Calculated properties

formula; symmetry; system; functional; remark; result; lab value
Li2Ti7V2O19 (lithium titanium vanadium oxide); C2/m; -; PBE+U; -; largest local magnetic moment (spin contribution) 1.030 μ_B; -
Sr3MnVO7 (strontium manganese vanadium oxide); Amm2; -; PBE+U; -; largest local magnetic moment (spin contribution) 3.610 μ_B; -
WCrO3F2; P21/m; -; r²SCAN; -; largest local magnetic moment (spin contribution) 3.690 μ_B; -
Tl3V5O14 (thallium vanadium oxide); P31m; -; PBE+U; -; largest local magnetic moment (spin contribution) 0.000 μ_B; -
Ca2NiNbO6; P21/m; -; r²SCAN; -; largest local magnetic moment (spin contribution) 1.110 μ_B; -
K2V8O17; C2/m; -; r²SCAN; -; largest local magnetic moment (spin contribution) 1.240 μ_B; -
LiFeO2; P63mc; +1.5% biaxial strain in the (0001) plane; r²SCAN; not the ground state; largest local magnetic moment (spin contribution) 4.096 μ_B; unstrained LiFeO2 (tetragonal, I41/amd): ordered moment 4.5 μB (for Fe, 77 K)
MnPtO3 (manganese platinum oxide); R3c; -; r²SCAN; -; largest local magnetic moment (spin contribution) 4.158 μ_B; -
Cu2FeSnS4 (CFTS); Fmm2; +3% biaxial strain parallel to (001), zero out-of-plane strain; PBE; -; "largest local magnetic moment (spin contribution) 3.193 μ_B; mean biaxial stress (tension positive) 3.972 GPa"; -
Cs4HgNi3F12 (cesium mercury nickel fluoride); Cmmm; -; PBE+U; -; largest local magnetic moment (spin contribution) 1.850 μ_B; -
Ba2FeNbO6; P4/mmm; started as P4/mmm; HSE06; not the ground state; largest local magnetic moment (spin contribution) 4.236 μ_B; -
Cs2Li3VO4 (cesium lithium vanadium oxide); Ibam; -; PBE+U; -; largest local magnetic moment (spin contribution) 1.820 μ_B; -
TiVS4 (titanium vanadium sulfide); -; freestanding sheet; PBE; doubtful; largest local magnetic moment (spin contribution) 0.229 μ_B; -
Sr4CrMo2O12; P1; -; PBE+U; -; largest local magnetic moment (spin contribution) 2.080 μ_B; -
K3Mn2NiO6 (potassium manganese nickel oxide); P-1; -; r²SCAN; -; largest local magnetic moment (spin contribution) 3.650 μ_B; -
MnPS3 (manganese phosphorus trisulfide); C2/m; biaxially strained by +2% in the (001) plane; rev-vdW-DF2; -; "largest local magnetic moment (spin contribution) 4.192 μ_B; elastic strain energy 6.022 meV per atom; mean biaxial stress (tension positive) 2.468 GPa"; unstrained MnPS3 (monoclinic layered, antiferromagnetic, C2/m): ordered moment 4.43 μB (for Mn, neutron powder diffraction)
BaMnSb2 (barium manganese antimonide); I4/mmm; P = 2 GPa; r²SCAN; -; largest local magnetic moment (spin contribution) 4.109 μ_B; BaMnSb2 (I4/mmm): ordered moment 3.95 μB (for Mn, at 4 K, by neutron diffraction, on a single crystal)
Ca-Mg-Co compound Ca5Mg4Co2; Pbam; -; PBE; -; largest local magnetic moment (spin contribution) 1.000 μ_B; -
Li2FeO3 (lithium iron oxide); Cmc2_1; -; LDA; -; largest local magnetic moment (spin contribution) 2.356 μ_B; -
NaCoCl3; Cmcm; +0.8% biaxial strain in the (001) plane; PBE; doubtful: the cell isn't fully relaxed; "largest local magnetic moment (spin contribution) 2.502 μ_B; mean biaxial stress (tension positive) 0.902 GPa"; -
orthorhombic perovskite calcium manganite; -; spin-polarized, FM; mBJ; -; largest local magnetic moment (spin contribution) 2.498 μ_B; CaMnO3 (perovskite, Pnma): ordered moment 2.7 μB (for Mn, 97% of Mn as Mn4+)
CsZnNiF6 (cesium zinc nickel fluoride); Imma; -; r²SCAN; -; largest local magnetic moment (spin contribution) 2.180 μ_B; -
LiMnGe2O6; C222; -; PBE+U; -; largest local magnetic moment (spin contribution) 3.780 μ_B; -
Be8NbCr3; P3m1; -; PBE; -; largest local magnetic moment (spin contribution) 0.000 μ_B; -